Simulation summary

compound & space group & case & functional & remark & result & experiment \\
\hline
RbKNaSb & F-43m & - & OFR2 & - & theoretical widest DOS gap near the Fermi level E$_{F}$ 1.022 eV; theoretical gap between the highest occupied and lowest unoccupied levels 1.022 eV & - \\
La$_{2}$Y$_{3}$LuO$_{9}$ & P3m1 & neutral H interstitial, 45 atoms/cell & r²SCAN & - & theoretical widest DOS gap near the Fermi level E$_{F}$ 3.525 eV; theoretical gap between the highest occupied and lowest unoccupied levels 0.619 eV & - \\
anatase TiO$_{2}$ & - & substitutional Sc on the Ti site, on 1 of 10 sublattice sites & HSE & - & theoretical widest DOS gap near the Fermi level E$_{F}$ 3.715 eV; theoretical gap between the highest occupied and lowest unoccupied levels 0.000 eV & undoped TiO2 (anatase, I41/amd): band gap 3.21 eV \\
Ga$_{2}$TeSe & - & neutral Se monovacancy in a sheet, 32 atoms/cell & HISS & - & theoretical widest DOS gap near the Fermi level E$_{F}$ 1.358 eV; theoretical gap between the highest occupied and lowest unoccupied levels 1.358 eV & - \\
KLi6BiO6 & R-3m & neutral Li vacancy, 28-atom cell & HSE & - & theoretical widest DOS gap near the Fermi level E$_{F}$ 2.802 eV; theoretical gap between the highest occupied and lowest unoccupied levels 0.000 eV; net spin magnetic moment per cell 1 Bohr magnetons; maximum spin magnetic moment on a single atom 0.123 Bohr magnetons & - \\
In$_{5}$Al$_{2}$PAs$_{6}$ & Imm2 & - & HSE12 & - & theoretical widest DOS gap near the Fermi level E$_{F}$ 1.272 eV; theoretical gap between the highest occupied and lowest unoccupied levels 1.272 eV & - \\
PbSnSSe & P2/m & neutral Pb monovacancy (next to 4 S and 2 Se), 32 atoms/cell & HSE & - & theoretical widest DOS gap near the Fermi level E$_{F}$ 0.216 eV; theoretical gap between the highest occupied and lowest unoccupied levels 0.000 eV & - \\
CaSn2O4 & Imma & Na substituting for Ca, 12.5% Na & HSE & doubtful: a missing or small moment may come from starting with too little spin, or none & theoretical widest DOS gap near the Fermi level E$_{F}$ 2.293 eV; theoretical gap between the highest occupied and lowest unoccupied levels 0.000 eV & - \\
HfGeO$_{4}$ & P4/nbm & neutral O monovacancy, 48 atoms/cell & HSE & - & theoretical widest DOS gap near the Fermi level E$_{F}$ 4.186 eV; theoretical gap between the highest occupied and lowest unoccupied levels 4.186 eV & - \\
Cd$_{2}$SSe & Pm & substitutional Cu on the Cd site (site 1 of 6), on 1 of 12 sublattice sites & HSE & doubtful: a hybrid seldom loses a moment, so this one has probably kept a false state from its start & theoretical widest DOS gap near the Fermi level E$_{F}$ 1.394 eV; theoretical gap between the highest occupied and lowest unoccupied levels 0.000 eV; net spin magnetic moment per cell 0.000 Bohr magnetons; maximum spin magnetic moment on a single atom 0.000 Bohr magnetons & - \\
BaTiO3 & Amm2 & - & DD-RSH-CAM & - & theoretical widest DOS gap near the Fermi level E$_{F}$ 4.706 eV; theoretical gap between the highest occupied and lowest unoccupied levels 4.706 eV & BaTiO3 (tetragonal, P4mm): band gap 3.3 eV \\
CaWO$_{4}$ & C2/c & substitutional vanadium on the W site, on 1 of 4 sublattice sites & GGA-PBEsol & - & theoretical widest DOS gap near the Fermi level E$_{F}$ 3.481 eV; theoretical gap between the highest occupied and lowest unoccupied levels 0.000 eV & - \\
Mg3BN3 & P63/mmc & Sb substituting for B, 1 in 6 & GW (G₀W₀@r2SCAN) & - & theoretical widest DOS gap near the Fermi level E$_{F}$ 2.353 eV; theoretical gap between the highest occupied and lowest unoccupied levels 2.353 eV & - \\
Sn$_{2}$TiO$_{4}$ & P4$_{2}$/mbc & - & MS-B86bl & - & theoretical widest DOS gap near the Fermi level E$_{F}$ 1.209 eV; theoretical gap between the highest occupied and lowest unoccupied levels 1.209 eV & optical gap 1.5 eV (roughly, the onset of the photovoltage, at an unstated temperature, by surface photovoltage spectroscopy, on a powder) \\
Mg$_{3}$Zn$_{4}$S$_{2}$Se$_{5}$ & R3m & substitutional As on the S site (next to 4 Zn), on 1 of 6 sublattice sites & HSE & - & theoretical widest DOS gap near the Fermi level E$_{F}$ 1.387 eV; theoretical gap between the highest occupied and lowest unoccupied levels 0.787 eV; net spin magnetic moment per cell 1 Bohr magnetons; maximum spin magnetic moment on a single atom 0.352 Bohr magnetons & - \\
ZrSn$_{4}$S$_{6}$Se$_{4}$ & P3m1 & - & r2SCAN+rVV10 & - & theoretical widest DOS gap near the Fermi level E$_{F}$ 0.862 eV; theoretical gap between the highest occupied and lowest unoccupied levels 0.862 eV & - \\
Li6CuB4O10 & P1 & neutral O vacancy (site 4 of 10), 42-atom cell & HSE & doubtful & theoretical widest DOS gap near the Fermi level E$_{F}$ 2.167 eV & - \\
Ga6Al2N5P3 & Pm & - & DD-RSH-CAM & - & theoretical widest DOS gap near the Fermi level E$_{F}$ 1.088 eV; theoretical gap between the highest occupied and lowest unoccupied levels 1.088 eV & - \\
SrPbTeO$_{6}$ & P312 & - & DSH+SOC & - & theoretical widest DOS gap near the Fermi level E$_{F}$ 5.063 eV; theoretical gap between the highest occupied and lowest unoccupied levels 5.063 eV & - \\
Li$_{2}$MgSi & F$\bar{4}$3m & substitutional Na on the Li site (next to 4 Li and 4 Si), on 1 of 32 sublattice sites & HSE & - & theoretical widest DOS gap near the Fermi level E$_{F}$ 0.443 eV; theoretical gap between the highest occupied and lowest unoccupied levels 0.443 eV & - \\
PbN2S2 & P2_12_12_1 & Se-for-S substitution (1-fold site), 1 in every 16 substituted & HSE & - & theoretical widest DOS gap near the Fermi level E$_{F}$ 1.735 eV; theoretical gap between the highest occupied and lowest unoccupied levels 1.735 eV & - \\
SrYAgSTe2 & Cmcm & neutral Ag-on-Y antisite, 36-atom cell & HSE & - & theoretical widest DOS gap near the Fermi level E$_{F}$ 1.352 eV; theoretical gap between the highest occupied and lowest unoccupied levels 0.000 eV & - \\
KNa$_{2}$BiBr$_{6}$ & R3 & neutral K interstitial, 30 atoms/cell & HSE & - & theoretical widest DOS gap near the Fermi level E$_{F}$ 2.240 eV; theoretical gap between the highest occupied and lowest unoccupied levels 1.546 eV; net spin magnetic moment per cell 1 Bohr magnetons; maximum spin magnetic moment on a single atom 0.449 Bohr magnetons & - \\
TaNbO$_{5}$ & Cc & - & HSE & - & theoretical widest DOS gap near the Fermi level E$_{F}$ 4.395 eV; theoretical gap between the highest occupied and lowest unoccupied levels 4.395 eV & - \\